First-principles data

At the r²SCAN+rVV10 level, the (110) surface of Ba6Sb3O in Cmc21 shows a surface formation energy of 0.47 J/m^2.

At the HSE06 level, La6MnSn2S14 in P3, trigonal shows a calculated energy band gap of 2.69 eV.

According to r2SCAN, hcp Ag in P63/mmc has a ρ_calc of 10.33 g/cm^3, an energy relative to competing phases of 6 meV atom⁻¹, a cohesive energy of 2.86 eV per atom and a N(E_F) of 0.27 per eV per atom. Measurements on Ag (Fm-3m) find a cohesive energy of 2.95 eV per atom (0 K). Measurements on Ag (phase not stated) find a density of 10.5 g/cm³ (293 K, cubic).

According to AMSET without the carriers' screening of phonons (r²SCAN's bands fitted to HSE06's, with spin-orbit coupling), CuAlSeS in Cc, monoclinic (temperature: 600, bands: hse06, carriers: holes, doping: 19) has a μ_p at 600 K from AMSET of 16 cm²/Vs, an AMSET hole mobility along the second-best axis at 600 K of 12 cm²/Vs, a ratio of POP to total scattering rate for holes in the pristine crystal at T = 600 K of 97 %, a polar optical phonon scattering rate of holes in the pure crystal at 600 K of 104.5 per ps, an AMSET-calculated mobility at 600 K for a hole concentration of 10¹⁹ cm⁻³ of 10 cm²/Vs and an electrical conductivity σ computed with AMSET for 10¹⁹ cm⁻³ hole doping at 600 K of 17 S/cm.

According to r2SCAN, TiOSe in P2_13, cubic has a lattice thermal conductivity κ_a at 300 K from r2SCAN BTE calculations of 7.84 W m⁻¹ K⁻¹, a lattice thermal cond. κ_latt ∥ b (T = 300 K, r2SCAN, Boltzmann eq.) of 7.84 W m⁻¹ K⁻¹, a c-axis κ_lat at 300 K from first-principles Boltzmann transport (r²SCAN) of 7.84 W m⁻¹ K⁻¹, a Λ at κ_cum/κ_L = 0.5 (r2SCAN phonon BTE, 300 K) of 44.8 nm, a direction-averaged phonon thermal conductivity of the isotopically pure crystal at 300 K from the Boltzmann transport equation with r2SCAN of 7.95 W m⁻¹ K⁻¹ and a r2SCAN BTE 4ph share of heat-carrying phonon scattering at T = 300 K of 2.7 %.

According to r²SCAN+rVV10, CuZn2AlTe4 in I-4, tetragonal (temperature: 300) has a c-axis κ_lat at 300 K from first-principles Boltzmann transport (r²SCAN) of 12.28 W m⁻¹ K⁻¹.

According to r²SCAN+U, rosiaite-type manganese antimonate has a ρ_calc of 5.96 g/cm^3 and an energy relative to competing phases of 27 meV atom⁻¹.

According to Boltzmann equation in r²SCAN, Sc7Ru2Te2 in Imm2, orthorhombic (remark: without scattering by electrons or spins; metallic, and in good metals electrons carry most of the heat; the lattice part leaves out scattering by electrons, so may be too high) has a lattice thermal conductivity anisotropy ratio κ_max/κ_min at 300 K (BTE, r2SCAN) of 1.31, a lattice thermal conductivity along the least conductive direction at 300 K (BTE, r2SCAN) of 1.66 W m⁻¹ K⁻¹, a lattice thermal conductivity (κ_xx + κ_yy + κ_zz)/3 at 300 K (r2SCAN, BTE) of 1.88 W m⁻¹ K⁻¹ and a mean phonon thermal conductivity κ_ph at 300 K and 20 nm grain size calculated with the r2SCAN functional of 0.946 W m⁻¹ K⁻¹.

At the r²SCAN, from the Fermi surface level, Sc2SbTe in P-6m2, hexagonal shows an average plasma frequency of 3.23 eV.

According to r²SCAN+rVV10, MgAl2Se2S2 in R-3m, rhombohedral has a magnetic moment of 0.00 μ_B/atom.

At the r²SCAN+rVV10 level, the (010) facet of MgSnAsP in Cc, monoclinic shows an ionization potential of 5.58 eV.

At the r2SCAN level, Ni8Si in I4/mmm, tetragonal shows a ρ_calc of 8.80 g/cm^3, an energy relative to competing phases of 27 meV atom⁻¹, a cohesive energy of 4.80 eV per atom and a N(E_F) of 0.81 per eV per atom.

At the PBEsol with the coupling to phonons level, InZr3N2 in P6_3/mmc, hexagonal shows a linear specific heat coefficient of 11.70 mJ/(mol K²).

According to a Pourbaix diagram (r²SCAN, with tabulated energies of ions and oxides), Rh13Pt3 in Amm2, orthorhombic (pH: 7) has a ΔG_pbx (pH 7, 1.23 V) of 1.97 eV per atom, an atomic fraction lost to dissolution or gas evolution at pH 7 and 1.23 V (excluding O and H) of 0.00 % and a volume of oxygen-bearing solid decomposition products relative to the original volume at 1.23 V and pH 7 of 2.2.

At the HSE06 level, Ag2ZnIn2S5 in Cm, monoclinic shows a calculated E_g (direct) of 1.27 eV.

At the r2SCAN level, Ca6TiO8 in Fm-3m, cubic shows a r2SCAN-BTE phonon thermal conductivity at 300 K, maximised over all directions of 7.97 W m⁻¹ K⁻¹.

At the phonons alone in PBEsol, at 300 K, with spin-orbit coupling level, TaIr8 in I4/mmm shows an electron-phonon resistivity at 300 K (SOC included) of 22.13 uOhm cm and an electron mean free path at 300 K including spin-orbit coupling of 4.9 nm.

At the r2SCAN level, the (170) facet of Ti2CuGe4 in Cmcm, orthorhombic shows a surface formation energy of 1.37 J/m^2.

According to r²SCAN+rVV10, harmonic, AgS2 in Pa-3, cubic has an RMS displacement of Ag along one axis at 298 K (r2SCAN+rVV10) of 0.1149 angstrom.

At the r²SCAN+rVV10 level, Mg3Ga2S6 in R3 shows a modulus of rigidity of 20 GPa and a Young's modulus (Y) of 52 GPa.

According to r2SCAN, Mn2FeSi in F-43m (wavelength: 633, thickness: 10) has a minimum ħω_p over polarizations of 1.69 eV, an E_p,mid/E_p,max of the three principal plasma energies of 1, a reflectance at 633 nm of 51 %, a Q_LSP (−ε′/ε″) at 633 nm of 0.00, a lightness in CIE L*a*b* colour space of 78 and an a* of -2.

At the OFR2 level, MnFeSi2 in P2_1, monoclinic shows a calculated energy band gap of 0.00 eV.

At the r²SCAN+U level, BaPr2NiO5 in Immm (remark: 4f moments left out) shows a magnetic moment of 0.00 μ_B/atom.

At the r2SCAN level, the (0001) surface of α-Ta2C in P-3m1 shows a workfunction of 4.95 eV.